First-principles data

Al3BGa2N6 (space group No. 156) / PBE0@PBE / calculated min. direct gap: 4.806 eV
Na3VAs2Cl2 (space group Fmm2), at 2 GPa / DFT-PBE / calculated min. direct gap: 0.319 eV
CdSSeZn (space group No. 156), under biaxial strain of +3% in the (11-20) plane, other dimensions fixed / DFT-PBE / calculated min. direct gap: 0.450 eV; vs expt.: Cd0.5Zn0.5S0.5Se0.5 (wurtzite, P63mc): band gap = 2.45 eV (film, 300 K, optical transmission)
ordered Sc0.6In0.4N (space group No. 166), P = 8 GPa / DFT-PBEsol / calculated min. direct gap: 1.765 eV
MgO2Sn (space group No. 6), P = 5 GPa / HSE06@PBE / calculated min. direct gap: 2.071 eV
F6GeK2 (space group No. 164), +0.5% [0001] uniaxial strain / HSE06@PBE / calculated min. direct gap: 8.474 eV
Li2MoO6Ti (space group No. 123) / DFT-r2SCAN (remark: doubtful: the gap is so narrow that the bands may be crossed or inverted) / calculated min. direct gap: 0.684 eV
HfS2Se2Zr (space group No. 164), +1% [1-100] uniaxial strain / PBE+D3(BJ) (remark: doubtful: the gap is so narrow that the bands may be crossed or inverted) / calculated min. direct gap: 0.600 eV
BN (space group P63/mmc) / DFT-HSE06 / calculated min. direct gap: 6.604 eV; vs expt.: BN (hexagonal (h-BN), P63/mmc): smallest direct gap = 6.45 eV (film, doped, 300 K, photocurrent excitation spectroscopy)
Ba4NaOSb3 (space group No. 140) / HSEsol / calculated min. direct gap: 1.472 eV
rhombohedral AlF3, under biaxial strain of +3% in the (0001) plane, other dimensions fixed / HSE06@PBE / calculated min. direct gap: 9.868 eV; vs expt.: unstrained AlF3 (R-3c): band gap = 11.0 eV (approximate value)
double perovskite MgO6Sr2W (space group No. 87) / DFT-PBEsol / calculated min. direct gap: 2.960 eV; vs expt.: optical gap = 3.6 eV (at room temperature, from the onset of optical absorption)
GaLuO3 (space group No. 161) / SCAN / calculated min. direct gap: 4.438 eV
HfO6PbSr2 (space group No. 225) / PBE0@PBE / calculated min. direct gap: 5.012 eV
anti-CdCl2-type Cs2O (space group No. 166) / AM05 / calculated min. direct gap: 1.410 eV; vs expt.: smallest direct gap = 2.2 eV (powder, 4.2 K, optical absorption)
SnGeSe2, sheet / LDA (VWN) / calculated min. direct gap: 1.139 eV
ordered Ga0.75Al0.25N (space group No. 6) / GW (G0W0 from PBE) / calculated min. direct gap: 3.682 eV; vs expt.: Ga0.75Al0.25N (alloy, P63mc): band gap = 3.95 eV (film, 106 nm, 300 K, spectroscopic ellipsometry)
In6O12W (space group No. 148), +2% [11-20] uniaxial strain / HSE06@PBE / calculated min. direct gap: 3.614 eV
ordered Ga0.5Al0.5N (space group No. 156) / GW (G0W0 from PBEsol) / calculated min. direct gap: 4.075 eV
LiAlS2 (space group P3m1), +3% biaxial strain in the (0001) plane / GW (G0W0 from PBE) / calculated min. direct gap: 3.026 eV
θ-Al2O3 (space group No. 12), ε_biax = -3% in the (001) plane / HSE06@PBE / calculated min. direct gap: 7.175 eV; vs expt.: unstrained Al2O3 (R-3c): band gap = 8.8 eV
wurtzite SZn (space group No. 186) / GW (G0W0 from PBE) / calculated min. direct gap: 3.221 eV; vs expt.: band gap = 3.91 eV (2H, 2 K, gap at Gamma)
AsO5V (space group No. 2), ε_biax = +2% in the (001) plane / r2SCANh / calculated min. direct gap: 2.398 eV
KLaHf2O6 (space group Amm2) / DFT-HSE06 / calculated min. direct gap: 5.383 eV